| Crystal | Symmetry | System | Method | Remark | Result | lab value |
|---|---|---|---|---|---|---|
| orthorhombic copper manganese vanadium oxide (CuMnVO₄) | No. 63 | - | Boltzmann equation in r2SCAN+U+rVV10 | - | frequency-normalised mean phonon broadening at 300 K in r2SCAN+U with van der Waals interactions 11.25 % | - |
| cubic magnesium aluminum oxide (Mg₄Al₆O₁₃) | No. 217 | - | HSE06 | - | calculated direct band gap 5.62 eV | - |
| cubic holmium digermanate | No. 227 | - | Boltzmann equation in r2SCAN | - | proportion of κ_L due to wave-like phonon tunnelling at 300 K (Boltzmann equation, r2SCAN) 10.00 %; highest-to-lowest directional ratio of lattice thermal conductivity κ_l at 300 K obtained by solving the BTE with r2SCAN force constants 1.00; r2SCAN phonon thermal conductivity κ_ph in the direction of poorest heat conduction at 300 K 5.75 W/(m·K); mean relative spectral width of the phonon modes at 300 K from Boltzmann transport theory at the r²SCAN level 2.40 %; r2SCAN BTE lattice thermal conductivity at 300 K, averaged over x, y and z 5.75 W/(m·K) | - |
| Fe13Si2 | P-1 | - | r²SCAN | - | volumetric mass density 7.51 g/cm³; formation energy with respect to competing phases 11 meV atom⁻¹; energy of cohesion 4.79 eV atom⁻¹; density of states at the Fermi energy 0.52 per eV per atom | - |
| monoclinic cesium gallium sulfide (CsGaS₃) | No. 14 | - | r²SCAN | - | heat of formation -1.00 eV atom⁻¹ | - |
| orthorhombic zirconium aluminum nitride (Zr₃AlN) | No. 63 | - | r2SCAN with the coupling to phonons | - | Sommerfeld coefficient γ (r2SCAN, SOC-corrected where applicable) 8.50 mJ/(mol K²) | - |
| tetragonal copper mercury aluminum selenide (CuHg₂AlSe₄) | No. 82 | - | Boltzmann equation in the hybrid HSE06 | - | coherence (tunnelling) conductivity normalised to total κ_L at 300 K (HSE06 + BTE) 8.38 %; lattice thermal conductivity anisotropy ratio κ_max/κ_min at 300 K (BTE, HSE06) 1.04; lattice thermal conductivity along the least conductive direction at 300 K (BTE, HSE06) 1.05 W/(m·K); mean fractional phonon linewidth ⟨Γ/ω⟩ at T = 300 K from HSE06 4.8 %; direction-averaged lattice thermal conductivity κ_lat at 300 K from the HSE06 phonon BTE 1.06 W/(m·K) | - |
| orthorhombic titanium vanadium carbide (Ti₃VC₄) | No. 65 | - | r2SCAN with the coupling to phonons | - | Sommerfeld coefficient γ (r2SCAN, SOC-corrected where applicable) 8.22 mJ/(mol K²) | - |
| rhombohedral cadmium tin bismuth antimonide (CdSnBiSb) | No. 160 | - | r2SCAN+rVV10, with independent particles | - | k_film(193 nm) 1.93; optical constant n of the film at a wavelength of 193 nm 0.82 | - |
| monoclinic hafnium titanium nitride (HfTi₂N) | No. 12 | spin-orbit: if heavy | Eliashberg theory (on r2SCAN's linear response, with PBEsol's spin-orbit correction) | - | isotropic Eliashberg T_c 0.0 K; anisotropic Eliashberg Tc with the r2SCAN functional (incl. SOC correction, if any) 0.0 K; λ 0.32; Allen-Dynes logarithmic average frequency ω_ln (r2SCAN, any SOC correction included) 21.7 meV; Sommerfeld coefficient γ (r2SCAN, SOC-corrected where applicable) 6.18 mJ/(mol K²); r2SCAN λ⟨ω²⟩ with spin-orbit correction where applied 284 meV² | - |
| orthorhombic AgLi₂PS₄ | No. 31 | - | HSE06, with r2SCAN's spin-orbit correction | - | calculated energy gap of the photodiode's absorbing layer 3.65 eV | - |
| trigonal Rh₇Ir₂ intermetallic | No. 164 | (0001) slab | r2SCAN+rVV10 | - | surface formation energy 2.68 J/m^2 | - |
| tetragonal copper gallium aluminum sulfide (Cu₂GaAlS₄) | No. 82 | - | HSE06 | - | magnetic moment per atom 0.00 μB per atom | - |
| Zn2Ti3O8 | P4332 | (110) surface | r²SCAN | - | ionization potential 7.94 eV | - |
| C15 Bi₂K | - | - | r2SCAN+rVV10 | - | modulus of elasticity in shear 9 GPa; Young modulus 25 GPa | - |
| rhombohedral CdInSbSe | No. 160 | - | r2SCAN+rVV10 | - | volumetric mass density 5.60 g/cm³; formation energy with respect to competing phases 36 meV atom⁻¹; energy of cohesion 2.78 eV atom⁻¹ | - |
| orthorhombic zirconium platinum germanide (ZrPtGe) | No. 62 | - | r²SCAN | - | V/N 17.1 Å3/atom | volume = 16.91 Å³/atom (295 K, diffraction) |
| monoclinic AsIn₃S₃ | No. 8 | - | HSE06 | - | HSE06 minimum same-k energy spacing from the lowest conduction band to the next near the conduction band minimum (up to 5 eV) 1.05 eV | - |
| rhombohedral lanthanum zinc telluride (La₄ZnTe₃) | No. 166 | - | r2SCAN, for the best-conducting or the mean polarisation | above a zero of ε1 at 2.04 eV that is too damped to count | lowest plasmon energy (best-conducting or mean polarization) 13.12 eV | - |
| schafarzikite-type zinc antimonite | - | - | HSEsol | without LO-TO splitting | top zone-centre optical mode 770 cm^-1 | highest zone-centre phonon = 676 cm⁻¹ (micro-Raman) |
| orthorhombic As₃Ga₅S₃ | No. 25 | - | a fit to the RPA's screening (on r2SCAN's bands) | - | inverse screening length 1.21 Å⁻¹ | - |
| monoclinic NpRu₆Al₅ intermetallic | No. 12 | - | r²SCAN | - | magnetic moment per atom 0.12 μB per atom | - |
| tetragonal lithium strontium nitride (LiSrN) | No. 131 | - | B3LYP, of the electrons alone, at long wavelengths | - | optical anisotropy Δn 0.205; optical refractive index 2.279 | - |
| monoclinic As₂BaMnO₈ | No. 12 | - | r2SCAN+U | - | calculated direct band gap 2.34 eV; calculated band gap in the presence of spin-orbit coupling 2.31 eV | - |
| rhombohedral calcium scandium oxide (Ca₃Sc₄O₉) | No. 155 | - | r²SCAN | - | magnetic moment per atom 0.00 μB per atom | - |
| hexagonal BaGaO₇YZn₃ | No. 186 | - | r²SCAN | - | volumetric mass density 5.60 g/cm³; formation energy with respect to competing phases -15 meV atom⁻¹; energy of cohesion 4.97 eV atom⁻¹ | - |
| tetragonal dysprosium platinum silicide (DyPt₂Si₂) | No. 139 | - | r2SCAN+rVV10 | - | current spin polarization P (majority minus minority) 0.00 %; r.m.s. velocity on the Fermi surface 5.88 10⁵ m/s; ħω_p (minimum over directions) 4.81 eV; product of bulk resistivity and electron mean free path 11.1 10⁻¹⁶ Ω m²; ρλ along the best axis 9.0 10⁻¹⁶ Ω m²; resistivity–mean free path product along the least favorable axis 12.5 10⁻¹⁶ Ω m² | - |
| rhombohedral tricalcium tungstate | No. 148 | - | HSE06 | - | V/N 13.9 Å3/atom | Ca3WO6 (P21/c): volume = 12.91 Å³/atom (diffraction) |
| tetragonal Sc₅Ag₃ intermetallic | No. 123 | - | r²SCAN | - | modulus of elasticity in shear 35 GPa; Young modulus 91 GPa | - |
| tetragonal mercury beryllium selenide (Hg₄BeSe₅) | No. 82 | temperature: 300 | Boltzmann equation in PET-MAD, on a structure that the potential relaxed and DFT didn't | - | MLIP-BTE average phonon linewidth normalized by frequency at 300 K 9.50 % | - |
| ilmenite NaBiO3 | R-3 | - | a fit to the RPA's screening (on r2SCAN's bands) | - | inverse screening length 1.29 Å⁻¹ | - |
| tetragonal ZnIn₅ intermetallic | No. 140 | - | r²SCAN | - | V/N 24.8 Å3/atom | - |